{"compound": "CeRuSi3", "space_group": "I4mm", "method": "r²SCAN+SOC", "electronic density of states near the Fermi level (within about 0.4 eV) [states/eV per atom]": 1.224}
{"compound": "RbNaMgO₂", "space_group": "C2/c, no. 15", "system": "(001) surface plane, thickness t = 4.6 Å", "method": "HLE16", "electron affinity [eV]": 1.40}
{"compound": "AsP", "space_group": "P2/m, no. 10", "system": "2D sheet, 1L", "method": "rMGGAC", "calculated minimum vertical band gap [eV]": 2.442, "experiment": "bulk AsP (alloy, Cmce): band gap 0.23 eV (FTIR absorption)"}
{"compound": "MgLaNi₂Si₂", "space_group": "P-3m1, no. 164", "method": "DFT-r2SCAN", "ΔHf [eV/atom]": -0.63}